{"formula": "rhombohedral KBiSe2", "sg": "#160", "case": "under 6 GPa pressure", "experiment": "KBiSe2 (alloy, Fm-3m) at ambient pressure: band gap 0.84 eV (diffuse reflectance)", "xc": "TASK", "computed lowest direct bandgap [eV]": 2.480}
{"formula": "monoclinic Au3AlGa2O6", "sg": "#12", "xc": "MS-PBEl", "remark": "doubtful: the gap is so narrow that the bands may be crossed or inverted", "computed lowest direct bandgap [eV]": 0.454}
{"formula": "BaSr3Mg2As4", "sg": "Cm", "case": "+1.5% uniaxial strain along [001]", "xc": "DD-r2SCANH", "computed lowest direct bandgap [eV]": 2.000}
{"formula": "rhombohedral AlBP2", "sg": "#160", "case": "under 4 GPa pressure", "xc": "DFT-LDA", "computed lowest direct bandgap [eV]": 1.606}
{"formula": "monoclinic MgY4Se7", "sg": "#8", "xc": "HSE06 hybrid DFT", "computed lowest direct bandgap [eV]": 1.930}
{"formula": "GaAl2B2N5", "sg": "Imm2", "xc": "DSH", "computed lowest direct bandgap [eV]": 4.847}
{"formula": "Pb2Sn2Se2TeS", "sg": "Cm", "case": "+1.6% uniaxial strain along [010], other dimensions held", "xc": "rSCAN", "computed lowest direct bandgap [eV]": 0.506}
{"formula": "cubic InNbO4 (indium niobate)", "sg": "#216", "xc": "HSE06 hybrid DFT", "computed lowest direct bandgap [eV]": 6.023}
{"formula": "monoclinic Mg3ZnSeTe3", "sg": "#8", "xc": "HSE06 hybrid DFT", "computed lowest direct bandgap [eV]": 2.503, "hole conductivity effective mass (directional harmonic mean) [m_0]": 0.418}
{"formula": "trigonal Zr3S2Se4", "sg": "#164", "xc": "r2SCAN meta-GGA", "computed lowest direct bandgap [eV]": 1.215}
{"formula": "monoclinic Mg2C3 (magnesium sesquicarbide)", "sg": "#12", "case": "+3% biaxial strain parallel to (100)", "xc": "r2SCAN+rVV10", "computed lowest direct bandgap [eV]": 2.185}
{"formula": "tetragonal Na2O (sodium oxide)", "sg": "#136", "xc": "DFT-LDA", "computed lowest direct bandgap [eV]": 1.156}
{"formula": "monoclinic ordered ZrS0.5Se1.5", "sg": "#12", "xc": "HSE06+D3(BJ)", "computed lowest direct bandgap [eV]": 1.032}
{"formula": "YLu2F3Br6", "sg": "C2/m", "case": "+0.5% uniaxial strain along [001]", "xc": "HSE06+D3(BJ)", "computed lowest direct bandgap [eV]": 4.983, "total energy per atom referenced to zero strain [meV atom⁻¹]": 0.078, "longitudinal stress in uniaxial tension (+) or compression (−) [GPa]": 0.187}
{"formula": "tetragonal Al2TeSe4", "sg": "#87", "case": "under 0.5 GPa pressure", "xc": "AK13", "computed lowest direct bandgap [eV]": 2.348}
{"formula": "orthorhombic Cu2ZnSiS2Se2", "sg": "#42", "case": "under biaxial strain of -3% in the (001) plane, other dimensions fixed", "xc": "DD-r2SCANH", "computed lowest direct bandgap [eV]": 2.446}